First-principles data

Sb2O3 (P21/c), -1.2% biaxial strain in the (010) plane; LDA; computed VBM–CBM gap 2.09 eV; vs expt.: unstrained Sb2O3 (senarmontite, Fd-3m): band gap = 4.2 eV
HgMgTe2 (P-4m2, No. 115), (001) in-plane biaxial strain of +0.5%; HSE06; computed VBM–CBM gap 1.36 eV
Bi3SbS4Br4 (P1, No. 1), +2.4% (100) biaxial strain, out-of-plane dimension fixed; B1WC; computed VBM–CBM gap 2.23 eV
In3AlS2Se4 (P1, No. 1); DSH; computed VBM–CBM gap 2.68 eV
CuGeTe (Pmn21), on the lattice of PdGeTe; HISS+SOC; computed VBM–CBM gap 0.00 eV
rutile SnO2 (P4_2/mnm, No. 136), P = 15 GPa; HSE06@PBE; computed VBM–CBM gap 3.53 eV; vs expt.: SnO2 (rutile, P42/mnm) at ambient pressure: band gap = 3.7 eV (0 K)
RuTiAs (P-62m, No. 189); HSE06; computed VBM–CBM gap 0.00 eV
PtGe2 (Fm-3m); BEEF-vdW; computed VBM–CBM gap 0.00 eV; vs expt.: PtGe2 (Pnnm): band gap = 0 eV (metallic, no gap)
ScAuCo4 (F-43m); HSE06; computed VBM–CBM gap 0.00 eV
Rh2YLa (Pm, No. 6); HSE12+SOC; computed VBM–CBM gap 0.00 eV
BeZnSnSiP4 (I-4), on the lattice of BeCdSnSiP4; MGGAC; computed VBM–CBM gap 1.73 eV
CuPd (R-3m, No. 166); MS-B86bl; computed VBM–CBM gap 0.00 eV; vs expt.: CuPd (Pm-3m): band gap = 0 eV (metallic, no gap)
B-V2O5 (C2/c, No. 15), (010) in-plane biaxial strain of +1.5%; AM05; computed VBM–CBM gap 1.32 eV; vs expt.: unstrained V2O5 (Pmmn): band gap = 2.2 eV
NbTaAl10 (P312); LDA+SOC; computed VBM–CBM gap 0.00 eV
rock-salt BaO, (001) in-plane biaxial strain of -0.5%; DD-r2SCANH; computed VBM–CBM gap 4.13 eV; vs expt.: unstrained BaO (NaCl structure, Fm-3m): band gap = 3.98 eV (2 K, direct, at X)
BiInSb2Se2Te4 (Pm, No. 6); BEEF-vdW; computed VBM–CBM gap 0.33 eV
MgHg2Zn3S6 (Cm); r2SCAN50; computed VBM–CBM gap 4.67 eV
AuMg2GaO4 (I-42m), on the lattice of AgMg2GaO4; r2SCAN; computed VBM–CBM gap 0.28 eV
Ba4LiB3N6 (Im-3m, No. 229); SOGGA11-X; computed VBM–CBM gap 5.02 eV
Al2SrTe4 (I422, No. 97); r2SCAN+D3(BJ); computed VBM–CBM gap 1.93 eV
V3NbY4Si4 (I-42m, No. 121); PBEsol; computed VBM–CBM gap 0.00 eV
Al3PSb2 (I-4m2, No. 119), (110) in-plane biaxial strain of +1%; r2SCANh; computed VBM–CBM gap 1.57 eV
NiC2N2S2 (C2/m, No. 12); PBEsol+DMFT; computed VBM–CBM gap 2.52 eV; vs expt.: band gap = 2.5 eV (powder, diffuse reflectance)
Sb4S3SeTe2 (R3m, No. 160); HISS; computed VBM–CBM gap 0.35 eV
C2H3AgClN (P2_1/m, No. 11); DD-RSH-CAM; computed VBM–CBM gap 6.19 eV
PtNb2 (I4/mcm, No. 140), (001) in-plane biaxial strain of -0.8%; PBEsol; computed VBM–CBM gap 0.00 eV; vs expt.: unstrained PtNb2 (P42/mnm): band gap = 0 eV (a metal, no gap)
Cs4PI (C2/m, No. 12); mBEEF; computed VBM–CBM gap 0.31 eV
ZrHf3CN3 (Pm-3m, No. 221); MS2; computed VBM–CBM gap 0.00 eV
BiInCl6 (P312, No. 149); MN12-SX; computed VBM–CBM gap 3.65 eV
Hg3Zn3Se5Te (P3m1, No. 156); LDA; computed VBM–CBM gap 0.00 eV
W2ScB6 (P6/mmm, No. 191); PBEsol; computed VBM–CBM gap 0.00 eV
Si4GeSn3 (P2, No. 3); HSE06 (remark: doubtful); computed VBM–CBM gap 0.28 eV